DFT results

HSEsol predicts that CdCN2 (R-3m) has a theoretical Eg of 3.6 eV. r²SCAN predicts that tetragonal sodium tantalum tungsten hydride Na2Ta3W6H10 (I4/mmm) has a theoretical Eg of 0.0 eV. GGA-PBE predicts that ZnTiN2 (Pna21) has a theoretical Eg of 2.4 eV. r²SCAN predicts that rhombohedral rubidium yttrium selenide Rb2Y8Se9 (R-3m) has a theoretical Eg of 0.0 eV. HSE predicts that alpha-BaP2Zn2 has a theoretical Eg of 0.9 eV. HSE gives tetragonal actinium vanadium oxide AcVO4 (I4_1/amd) a theoretical Eg of 4.7 eV. HSE predicts that orthorhombic calcium carbonate (Pnma) has a theoretical Eg of 6.9 eV. HSE gives rhombohedral B2LuO6Rh (R-3) a theoretical Eg of 3.9 eV. HSEsol predicts that triclinic ordered Au2Te0.3S0.7 (P1) has a theoretical Eg of 2.5 eV. r²SCAN gives monoclinic nickel gallium oxide Ni2Ga2O5 (C2/m) a theoretical Eg of 1.4 eV. HSE predicts that orthorhombic lanthanum yttrium tungsten nitride La2YWN5 (Fmmm) has a theoretical Eg of 1.3 eV. HSE gives orthorhombic lithium palladium oxide Li2PdO2 (Immm) a theoretical Eg of 3.2 eV. GGA-PBE gives orthorhombic calcium imide (Pnma) a theoretical Eg of 1.9 eV. r2SCAN+rVV10 gives hexagonal indium niobium sulfide InNbS2 (P-6m2) a theoretical Eg of 0.0 eV. GW (G₀W₀@HSE06) predicts that antifluorite dirubidium oxide (Fm-3m) (start: HSE06) has a theoretical Eg of 3.6 eV. Experimentally, In3AlP4 (alloy, P63mc) has a band gap of 2.05 eV (nanostructure, 300 K, cathodoluminescence). HSE gives In3AlP4 (Pm) a theoretical Eg of 1.9 eV. GGA-PBE gives orthorhombic chromium iron cobalt boride CrFeCoB4 (Imm2) a theoretical Eg of 0.0 eV. r²SCAN predicts that orthorhombic F5O3TaZn3 (Pmm2) has a theoretical Eg of 3.8 eV. PBE0 predicts that double perovskite F6InNaRb2 has a theoretical Eg of 8.5 eV. HSE predicts that monoclinic As2GeLi2 (C2/c) has a theoretical Eg of 0.4 eV. HSE predicts that hexagonal thallium tantalum oxide Tl3TaO4 (P6_3) has a theoretical Eg of 3.8 eV. GGA-PBE predicts that IrF4 (Fdd2) has a theoretical Eg of 0.0 eV. HSE predicts that Ir3TeIBr6 (R3m) has a theoretical Eg of 2.1 eV. HSE predicts that KCaBi (P4/nmm) has a theoretical Eg of 1.5 eV. GW (G₀W₀@r2SCAN) gives Li2InAlS4 (I-4) (start: r²SCAN) a theoretical Eg of 4.8 eV. r2SCAN+rVV10 gives orthorhombic ordered Ac2Te2.5S0.5 (Pmc2_1) a theoretical Eg of 0.8 eV. HSE predicts that rhombohedral sodium iron silver hydride Na3FeAgH6 (R-3m) has a theoretical Eg of 3.2 eV. HSE gives tetragonal calcium lutetium carbide Ca3Lu2C7 (I4/mmm) a theoretical Eg of 0.2 eV. r²SCAN gives cubic caesium hexafluoroantimonate (Fm-3m) a theoretical Eg of 6.7 eV. HSE gives SnGeTe2 (R-3m) a theoretical Eg of 0.4 eV. TASK gives tetragonal BrCsF4Pb2 (P4/mmm) a theoretical Eg of 4.4 eV. r²SCAN gives tetragonal Y-Nb-Ir compound YNb2Ir3 (P4/mmm) a theoretical Eg of 0.0 eV.